First-principles data

When Pd5B in I4/mmm (+2.4% uniaxial strain along [110], other dimensions held) is calculated with WC, the calculated energy gap is 0.00 eV. When wurtzite CdS is calculated with DFT-HSE06, the calculated energy gap is 2.14 eV. When CdS (P63mc) is measured, the band gap is 2.4 eV (greenockite). We ran DFT-PBEsol on CdP2O6 in C2/m and found that its calculated energy gap is 3.17 eV. When 19H-SiC (+4.5% strain applied along the [0001] axis) is calculated with DFT (LDA), the calculated energy gap is 1.80 eV. When unstrained SiC (6H, P63mc) is measured, the band gap is 2.86 eV (298 K, indirect). We ran DFT-PBE on Rh2O3 in R-3c (+1.5% biaxial strain in the (10-10) plane) and found that its calculated energy gap is 0.52 eV. When unstrained Rh2O3 (I, R-3c) is measured, the band gap is 1.4 eV. We ran DFT-PBEsol on Mo2CuNiAl8 in P4/mmm (-2.4% biaxial strain in the (100) plane) and found that its calculated energy gap is 0.00 eV. We ran HSE06@PBE on ZrGeO4 in Cmmm, orthorhombic and found that its calculated energy gap is 3.23 eV. We ran DFT-HSE06 on ZrSSe in P3m1, trigonal and found that its calculated energy gap is 1.09 eV. In experiments on ZrSSe (alloy, P-3m1), the band gap is 1.32 eV (optical absorption). We ran LAK on Ti3Mo3Al2C4 in P3m1 (at 7.5 GPa) and found that its calculated energy gap is 0.00 eV. We ran HSE06@PBE on Rb2AgI3 in P-3m1, trigonal and found that its calculated energy gap is 3.46 eV. When ordered AlP0.4As0.6 in Imm2, orthorhombic (using the Ga5P2As3 cell parameters) is calculated with DFT-PBEsol, the calculated energy gap is 1.17 eV. We ran DFT-HSE06 on TiO2 in I4_1/amd, tetragonal (using the HfO2 cell parameters) and found that its calculated energy gap is 3.29 eV. Experiment gives unstrained TiO2 (phase not stated) a band gap of 3.1 eV (approximate). We ran HSE06@PBE on GeSi2O6 in C2 (+2.4% uniaxial strain along [001]) and found that its calculated energy gap is 6.66 eV. When Li2SnTeO6 in R3, rhombohedral is calculated with DFT-HSE06, the calculated energy gap is 3.13 eV. In the lab, Li2SnTeO6 (Pnn2) shows a band gap of 4.0 eV. When YInAlN3 in P2_1, monoclinic is calculated with WC, the calculated energy gap is 1.95 eV. When Ti2AlN3 in P6_3mc, hexagonal (using the In2AlN3 cell parameters) is calculated with DFT-HSE06, the calculated energy gap is 0.00 eV. We ran DFT-PBE on IrCu in P6_3/mmc, hexagonal and found that its calculated energy gap is 0.00 eV. When a nanosheet of Sb2SeTe2 (biaxially strained in plane by +0.5%) is calculated with HSE06@PBE (remark: doubtful: the step to a band edge, which was taken from another method's bands, may not hold here), the calculated energy gap is 1.16 eV. When a sheet of GeBr2 is calculated with DFT-PBEsol, the calculated energy gap is 2.22 eV. We ran optB88-vdW on Hg8STe7 in Pmmm (on the lattice of Sn8STe7) and found that its calculated energy gap is 0.00 eV. When double perovskite Ba2MgWO6 in Fm-3m, cubic (+1.6% isotropic strain within the (001) plane) is calculated with HSE06@PBE, the calculated energy gap is 4.58 eV. We ran DFT-HSE06 on Ba2HfO4 in I4/mmm and found that its calculated energy gap is 4.87 eV. We ran DFT-PBE on rhombohedral Al4C3 (+3.6% (11-20) biaxial strain, out-of-plane dimension fixed) and found that its calculated energy gap is 1.10 eV. As measured, unstrained Al4C3 (R-3m) has a band gap of 2.0 eV (approximate value). When WMoS2Se2 in Pm (+1.5% biaxial strain in the (001) plane) is calculated with GFN1-xTB (tight binding) (remark: doubtful: it relaxed to a cell whose proportions differ from the given one's by over 8%), the calculated energy gap is 1.18 eV. Experimentally, WMoS2Se2 (alloy, P63/mmc) has an optical gap of 1.74 eV (nanostructure, UV-Vis absorbance). When ordered Si0.5Ge0.5 in Pmma, orthorhombic (-2% isotropic strain within the (100) plane) is calculated with HSEsol, the calculated energy gap is 0.70 eV. As measured, Si0.5Ge0.5 (alloy, amorphous) has an optical gap of 1.45 eV (film, hydrogenated a-Si,Ge:H, about 50 at.% Ge, glow discharge, Tauc plot). When α-GeTe (-1.5% isotropic strain within the (11-20) plane) is calculated with DFT-PBEsol, the calculated energy gap is 0.16 eV. As measured, unstrained GeTe (R3m) has an optical gap of 0.5 eV. When HfTaS3Se in P3m1, trigonal (-2.25% strain applied along the [1-100] axis) is calculated with DFT (LDA), the calculated energy gap is 0.00 eV. We ran HSE06@PBE on K2Na2OI2 in I4/mmm (at 1 GPa) and found that its calculated energy gap is 3.04 eV. We ran DFT-PBEsol on MgZnPI in P3m1, trigonal and found that its calculated energy gap is 0.77 eV. When a sheet of GaN is calculated with LDA (VWN), the calculated energy gap is 2.30 eV. When ScAlO3 in R32 is calculated with PBE0, the calculated energy gap is 7.06 eV. We ran TPSS on NaLaZr2O6 in Imm2, orthorhombic and found that its calculated energy gap is 3.87 eV.